Calculated properties

| Compound | Symmetry | Method | Cell volume per atom [A^3/atom] | experimental value |
|---|---|---|---|---|
| K2CdUTe4 | P2/m | r²SCAN+rVV10 | 35 | - |
| Np5PS4 | No. 87 | r2SCAN | 23 | - |
| Al3CoSc6 | No. 11 | r2SCAN | 20 | - |
| AgIn2MnTe4 | No. 42 | r²SCAN+rVV10 | 34 | - |
| Hf5NbRh4 | No. 123 | r2SCAN | 18 | - |
| Mn3NZn | No. 11 | r2SCAN | 12 | Mn3NZn (Pm-3m): volume 11.88 Å³/atom (diffraction) |
| Ta5Nb7 | Cmmm | r2SCAN | 18 | - |
| CaCu2Mg | No. 62 | r2SCAN | 19 | - |
| ZrFe4P12 | Im-3 | r2SCAN | 14 | - |
| FeO8P2SrZn | No. 2 | r²SCAN+U | 12 | - |
| Rh6B2P | C2/m | r2SCAN | 13 | - |
| Dy3InN | Pm-3m | r2SCAN | 22 | volume 21.92 Å³/atom (diffraction) |